| Compound | Space group | observed | Theory | Remark | Volume [Å^3/atom] |
|---|---|---|---|---|---|
| orthorhombic ordered Ga₀.₆Al₀.₄P | Imm2, orthorhombic | - | PBEsol+D3(BJ) | - | 20.1 |
| monoclinic Ti₂MnIn₂S₆ | C2/m, monoclinic | - | r2SCAN meta-GGA | - | 21.6 |
| orthorhombic SnTi₃O | Cmcm, orthorhombic | - | GGA-PBEsol | - | 14.5 |
| monoclinic ordered In₀.₆Al₀.₄Sb₀.₂As₀.₈ | Cm, monoclinic | - | GGA-PBEsol | - | 27.0 |
| LiBS2 | I-42d | - | r2SCAN meta-GGA | - | 14.8 |
| trigonal ordered LiBa₀.₅Ca₀.₅P | P3̄m1, trigonal | - | r2SCAN meta-GGA | - | 22.1 |
| hexagonal HfC | P6₃/mmc, hexagonal | - | PET-OMat-S (machine-learned potential) | - | 13.2 |
| tetragonal GeScBiTe₄ | I4̄m2, tetragonal | - | PET-OMat-S (machine-learned potential) | - | 32.2 |
| monoclinic ordered LaIn₀.₅Ga₀.₅O₃ | C2/m, monoclinic | - | SevenNet-l3i5 (machine-learned potential) | - | 13.3 |
| InGaAsSb | Cm | - | PET-MAD-S 1.6+D3(BJ) (machine-learned potential) | - | 28.2 |
| orthorhombic Ga₂Ni₅Mn | Fmmm, orthorhombic | - | MACE-MPA-0 (machine-learned potential) | doubtful: it relaxed to a cell whose proportions differ from the given one's by over 8% | 12.0 |
| monoclinic PbSnLa₄O₁₀ | P2/m, monoclinic | - | SCAN+rVV10 | - | 13.7 |
| triclinic ordered Ca₅N₂Se₁.₅S₀.₅ | P1, triclinic | - | SevenNet-0 (machine-learned potential) | - | 22.0 |
| hexagonal Ru₆MoCr | P6̄m2, hexagonal | - | MS0 | - | 13.4 |
| TiRuAgAl | I-4m2 | - | PET-OMAD-S (machine-learned potential) | - | 14.8 |
| Sr3Ta2O8 | R-3m | - | HSE06 hybrid DFT | - | 15.9 |
| KMnF4 | P21/c | volume 14.15 Å³/atom (293 K, diffraction) | MACE-MPA-0 (machine-learned potential) | - | 15.6 |
| orthorhombic NiNb₄ | Fmmm, orthorhombic | - | MACE-MPA-0 (machine-learned potential) | - | 16.7 |
| hexagonal PbSiGe₃O₉ | P6̄c2, hexagonal | - | MACE-MPA-0 (machine-learned potential) | - | 13.7 |
| monoclinic ZnPbSeTe | P2/m, monoclinic | - | GGA-PBEsol | - | 25.4 |
| hexagonal InCa₃O | P6₃/mmc, hexagonal | - | r2SCAN meta-GGA | - | 23.9 |
| monoclinic InSbS₂Se | P2₁/m, monoclinic | - | rVV10 | - | 27.3 |
| monoclinic ordered In₀.₆Al₀.₄P | C2/m, monoclinic | - | GGA-PBEsol | - | 18.6 |
| triclinic V₂CuO₆ | P1̄, triclinic | - | PET-OMat-S (machine-learned potential) | - | 13.7 |